WMoRu4Ir2 (Amm2), Vac_Ir⁰ center, 32-atom cell, μ_i = μ_i(pure element) by GGA-PBEsol => formation energy 3.80 eV
WMo2S5Te (P3m1), As_Te center, substituted fraction x = 1/7 by LDA (remark: doubtful: it includes the strain energy of another functional's geometry) => substitution energy 0.11 eV
LaYInGa (F-43m) by MACE-MPA-0 (machine-learned potential) => shear modulus (Hill average) 20.05 GPa, Young's modulus (Hill average) 53.54 GPa, elastic constant C11 69.51 GPa, elastic constant C12 46.47 GPa, elastic constant C44 29.05 GPa, Poisson's ratio (Hill average) 0.335
TiPt8 (I4/mmm), Li_Pt center (next to 11 Pt and 1 Ti), 12.5% Li-doped by PBEsol+DMFT => largest lasting moment of a d shell in the paramagnet 0.048 μB, largest instantaneous moment of a d shell 1.544 μB
Pd2AsTe (P21/c), (010) surface, 9.7 Å film by GGA-PBEsol => surface energy 0.84 J/m²
Hf2ZrScAl6 (C2) by PET-OMat-S (machine-learned potential) => bulk modulus 101 GPa
La4In2O (I4/mmm), (100) surface, 4.9 Å film by GGA-PBEsol => density of states within about 0.2 eV of the Fermi level 0.795 states/eV per atom
Sb2SSe2 (Cm) by LDA => shear modulus (Hill average) 30.87 GPa, Young's modulus (Hill average) 76.48 GPa, Poisson's ratio (Hill average) 0.239
Rb2P3 (Fmmm), F_i⁰ center, 30-atom host supercell, P-rich regime by r²SCAN => formation energy -3.24 eV
Sr2CdSb2 (Cmc21), (100) surface, 4.7 Å film by GGA-PBEsol => ionization energy 3.93 eV
AgNCO (Cmcm) by LDA => theoretical widest gap near the Fermi level 1.836 eV, theoretical gap between filled and empty levels 1.836 eV; vs measured: optical gap 4.0 eV (optical)
Sr2Ti2AsSbOF2 (I4mm), (100) surface, slab thickness = 4.0 Å by r²SCAN => mean distance to the nearest neighbour 2.335 Å, distance between the film's outermost nuclei 5.208 Å, shortest distance between two atoms 2.063 Å